Computed values

DFT-HSE06 predicts that triclinic Ru3As7P5 in P1 has an energy of formation of -0.43 eV per atom.

DFT-r2SCAN predicts that tetragonal OsLaSi3 in I4mm has an energy of formation of -0.67 eV per atom.

r²SCAN+D3(BJ) predicts that In3GaSe2S2 in Cm (at 3 GPa) (remark: without LO-TO splitting) has a top optical phonon of 304 cm⁻¹.

LDA+SOC gives tetragonal GaIn5Rh4Ru2 in I4mm (+3% [110] uniaxial strain) a density of states within about 0.4 eV of the Fermi level of 0.462 states/eV per atom.

DFT-r2SCAN predicts that Na2Be2AsP in Imma has a static permittivity of 12.4.

DFT-PBEsol predicts that hexagonal Zr2S in P63/mmc has a lowest optical phonon at the zone centre (negative if imaginary) of 76.46 cm⁻¹.

DFT-HSE06 gives hexagonal Al3RhTa2 in P63/mmc an elastic constant C33 of 363.8 GPa, an elastic constant C44 of 124.2 GPa, a Poisson's ratio (Hill average) of 0.248, a longitudinal speed of sound in a polycrystal of 5.891 km/s, a transverse speed of sound in a polycrystal of 3.409 km/s and an elastic Debye temperature of 455.2 K.

BLYP gives Mg2SiO4 in Cmc21 (at 20 GPa) a volume of 8.4 Å³ per atom. In experiments on Mg2SiO4 (Pnma) at ambient pressure, the volume is 10.31 Å³/atom (77 K, diffraction).